[r2SCAN] La3Zn in P4/mmm: D(E) averaged from about 0.2 eV below to about 0.2 eV above EF = 1.190 states/eV per atom, ⟨vF⟩ = 3.544 10⁵ m/s, intraband plasma frequency ωp (isotropic average) = 4.239 eV, ħω_p,ab = 4.420 eV, bare c-axis plasma frequency ωp,c = 3.851 eV, (ρλ)_avg over directions = 12.16 10⁻¹⁶ Ω m²
[HSE06] InAlPSb in P222_1: formation enthalpy = -0.32 eV per atom
[PBEsol] LaYOs2Ge2Si4 in Amm2: D(E) averaged from about 0.2 eV below to about 0.2 eV above EF = 0.373 states/eV per atom, Hill-averaged shear modulus GH = 59.48 GPa, VRH Young's modulus = 154.5 GPa, isotropic Poisson ratio (VRH) = 0.298, longitudinal wave velocity of the polycrystalline aggregate = 5.094 km s⁻¹, aggregate shear-wave velocity VS = 2.730 km s⁻¹
[LDA] cinnabar (mercury(II) sulfide) in P3_221: V/N = 21.9 Å^3/atom; vs experimental value: volume = 23.55 Å³/atom (diffraction)
[r2SCAN] Rb4Ta3NbO12 in Im-3m: theoretical smallest valence-to-conduction band gap at the same k-point = 2.350 eV
[LDA] K2MoO2S2 (potassium dioxodithiomolybdate) in C2/c: theoretical smallest valence-to-conduction band gap at the same k-point = 2.266 eV
[mBJ] YBiO2F2 in P-4m2: strong-absorption onset (α = 10 μm⁻¹) = 4.775 eV, reflectivity at 589 nm = 10.84 %, refractive index at a wavelength of 589 nm = 1.982, optical constant k at λ = 589 nm = 0.000, refractive index at a wavelength of 193 nm = 2.248, optical constant k at λ = 193 nm = 0.661
[rev-vdW-DF2] K2Ca2SbBi in P4mm (remark: doubtful): hole effective mass (harmonic mean over directions) = 2.201 m0
[r2SCAN] Hg2Zn3S4Se in R3m: V/N = 22.6 Å^3/atom
[r²SCAN+SOC] SrYAl4 in F-43m, (110) biaxial strain, ε = -0.5%: D(E) averaged from about 0.2 eV below to about 0.2 eV above EF = 0.540 states/eV per atom, E_strain = 0.473 meV/atom, mean biaxial stress (tension positive) = -0.754 GPa
[PET-MAD-S 1.6 (machine-learned potential)] GeSi9 in R3m: formation enthalpy = 0.00 eV per atom
[vdW-DF2] HfPdNi2Ge2 in P4mm, under biaxial strain of +3% in the (001) plane, other dimensions fixed: D(E) averaged from about 0.2 eV below to about 0.2 eV above EF = 0.992 states/eV per atom
[PBEsol] AgBC4N4 (silver tetracyanoborate) in P-43m, +2.25% strain applied along the [111] axis: theoretical smallest valence-to-conduction band gap at the same k-point = 4.276 eV
[r²SCAN+rVV10] rhombohedral graphite (carbon), (0001) biaxial strain, ε = -1.6%: out-of-plane strain normal to (0001) = -0.421 %
[PBEsol] Zr3Si4C7 in R3m: hole effective mass (harmonic mean over directions) = 1.514 m0
[MACE-MPA-0 (machine-learned potential)] MgCdAl4O8 in F-43m: B0 = 175 GPa
[PBEsol] CaNbO3 in R3c: elastic stiffness c33 = 159.4 GPa, elastic stiffness c44 = 82.71 GPa, isotropic Poisson ratio (VRH) = 0.330, longitudinal wave velocity of the polycrystalline aggregate = 7.167 km s⁻¹, aggregate shear-wave velocity VS = 3.615 km s⁻¹, Debye temperature (elastic) = 523.1 K
[HSE06] Rb2PtSe2 in Immm, +1.2% biaxial strain in the (100) plane: V/N = 30.4 Å^3/atom
[HSE06] Ga3AlAs3Bi in R3m: formation enthalpy = -0.33 eV per atom
[r2SCAN] V4AgAlC2 in P-6m2: density = 6.185 g/cc, average distance from each atom to its closest neighbor = 2.198 Å, a = 2.902 Å, cell length c = 13.35 Å, average nearest-neighbor distance at the 12-coordinate Ag site = 2.883 Å
[PBEsol+D3] CaCd2Ga2N4 in Cm: theoretical energy band gap = 0.25 eV
[optPBE-vdW] Ba3SiO in Imma: formation enthalpy = -1.38 eV per atom
[AM05] Cs2MoOBr5 in I4mm, (001) biaxial strain, ε = +3%: net magnetization = 0.11 Bohr magnetons per atom
[vdW-DF-C09] Ba3Sr3SSe3Te2 in Cm (remark: doubtful: it includes the strain energy of another functional's geometry): ΔE_mix vs. C2/m Ba6SSe3Te2 and C2/m Sr6SSe3Te2 = 3.304 meV/atom